Cs2AgNbSe4 in Fddd, no. 70 / DFT-r2SCAN / B_0 15 GPa
Ca4Al6CrO16 in I-4 / DFT-r2SCAN / crystal density 2.62 g/cm3 / signed distance to the hull of all other phases (positive above) 22 meV/atom / E_coh 6.05 eV/atom
Tm2Zn17 in R-3m / isotropic Eliashberg theory in r²SCAN / superconducting transition temperature from isotropic Eliashberg theory 0.0 K
LaZn3As3 in Pnma / an optimally tuned hybrid with spin-orbit coupling / calculated electronic band gap 0.38 eV
MgHgZn2Se4 in I-42m, no. 121 / DFT-r2SCAN / modulus of rigidity 21 GPa / elastic modulus 57 GPa
Sc2CoIn in P4/mmm, no. 123 / r²SCAN+rVV10 / crystal density 5.80 g/cm3 / signed distance to the hull of all other phases (positive above) -10 meV/atom / E_coh 4.49 eV/atom
Ba4Nb2O9 in P321, no. 150 / DFT-HSE06 / net magnetic moment μ 0.00 μ_B/atom
KSnO2 in P-1, no. 2 / G0W0@r²SCAN / fast impact-ionisation onset E_onset (electrons, G0W0) 8.09 eV / calculated G0W0 band gap used for the impact ionization rates 4.40 eV / fast impact ionisation onset E_onset for holes (G₀W₀) 6.0 eV / electron lifetime τ(E_c + 15 eV) from G_0W_0 1.06 fs
samarium dititanate (Sm2Ti2O7) in Fd-3m, no. 227, (331) surface plane / DFT-r2SCAN / surface energy 1.24 J/m^2
wurtzite-stannite copper cadmium germanium sulfide in Pmn2_1, no. 31 / DFT-r2SCAN / maximum directional lattice thermal conductivity at 300 K from the Boltzmann transport equation with r2SCAN 4.86 W/mK
Zr6CuBi2(21-30) surface in P-62m, no. 189 / r²SCAN+rVV10 / surface energy 1.73 J/m^2
YMnGe in Pnma, no. 62 / r²SCAN+rVV10 / mean atomic volume 19.8 Å³/atom [measured: volume = 19.69 Å³/atom (diffraction)]
1T-silicon disulfide / DFT-r2SCAN / modulus of rigidity 25 GPa / elastic modulus 60 GPa
La2GaP in Cmcm, no. 63 / DFT-r2SCAN / modulus of rigidity 34 GPa / elastic modulus 86 GPa
NiSbAs in P213 / r²SCAN+rVV10 / net magnetic moment μ 0.00 μ_B/atom
BiZrO4 in P-1 / DFT-r2SCAN / clamped-ion permittivity ε_∞ computed with the r2SCAN functional 5.71
V4As3 in C2/m, no. 12 / Meep, on r²SCAN / wire-grid extinction ratio (ER) at λ = 193 nm 21.5 dB / transmittance of the wire-grid polariser at a wavelength of 193 nm 31 %
In3GaP4 in P-43m, no. 215 / DFT-r2SCAN / r2SCAN electron-phonon coupling constant λ at a doping of 0.1 holes per atom 0.26 / r2SCAN ω_ln for hole doping of 0.1 per atom 16.1 meV / r2SCAN superconducting transition temperature from anisotropic theory with 0.1 holes per atom 0.0 K / SC transition temperature (r2SCAN, hole-doped, 0.1 h⁺/atom) 0.0 K
Mg3Hg2Se5 in Imm2 / DFT-r2SCAN / ΔE_f -0.97 eV/atom
CsHg2Br4 in P1, no. 1 / a photodiode's simulation (drift-diffusion, with HSE06's gap and AMSET on r²SCAN's bands) / photodetector bandwidth 0.38 GHz / bandwidth-efficiency product 0.38 GHz / saturation photocurrent per unit area 57.0 A/cm² / quantum efficiency at a wavelength of 355 nm 100 %
InAl2Sb3 in Cc, no. 9 / r²SCANh (remark: without LO-TO splitting) / highest-frequency Γ mode without LO–TO splitting 320 cm^-1
Tl3VSe4 in I-43m, no. 217 / perturbation theory (r²SCAN) / ε_∞ (AMSET input) 8.6
ScInS3 in I4_1/amd, no. 141 / DD-r²SCANH with spin-orbit coupling / DD-r²SCANH direct–fundamental gap difference E_g,dir − E_g 0.00 eV
SrScO(BO3) in Pnma, no. 62 / r²SCAN, of the electrons alone, at long wavelengths / birefringence δ 0.028 / index of refraction 1.820
thallium arsenic selenide (Tl3AsSe3) in R3m, no. 160, (31-42) surface plane / r²SCAN+rVV10 / surface energy 0.34 J/m^2
Cd2FeSbO6(010) surface in P2_1/c, no. 14 / DFT-r2SCAN / surface energy 1.26 J/m^2
chalcopyrite CuBS2 / Boltzmann equation in r²SCAN / r2SCAN BTE coherent share of κ_lat at 300 K 2.00 % / κ_L,max/κ_L,min at 300 K (r2SCAN, BTE) 1.17 / lowest principal lattice thermal conductivity at 300 K from the phonon Boltzmann equation with r2SCAN force constants 10.98 W/mK / mean relative spectral width of the phonon modes at 300 K from Boltzmann transport theory at the r²SCAN level 1.60 % / κ_l,avg at T = 300 K (r²SCAN) 11.59 W/mK
sinnerite (Cu6As4S9) / r²SCAN+rVV10 / mean atomic volume 18.7 Å³/atom [measured: volume = 19.20 Å³/atom (diffraction)]
ZnBe3Se4 in P-43m, no. 215, temperature: 300 / Boltzmann equation in PBEsol / isotropic average of κ_ph at T = 300 K from the Peierls-Boltzmann equation at the PBEsol level 29.21 W/mK / smallest principal value of the PBEsol BTE lattice thermal conductivity tensor at 300 K 29.21 W/mK / lattice thermal conductivity anisotropy κ_max/κ_min at 300 K (PBEsol, BTE) 1.00 / PBEsol-BTE average phonon linewidth normalized by frequency at 300 K 0.42 % / relative contribution of phonon coherences to the lattice thermal conductivity at 300 K (BTE, PBEsol) 0.73 %
α-thorium orthosilicate / a fit to the RPA's screening (on r²SCAN's bands) / screening parameter 1.40 Å⁻¹
Nd3MnBi5 in P6_3/mcm, no. 193 / DFT-PBEsol / modulus of rigidity 21 GPa / elastic modulus 57 GPa
Nb3P2 in Pnma, no. 62 / r²SCAN+rVV10 / mean atomic volume 15.8 Å³/atom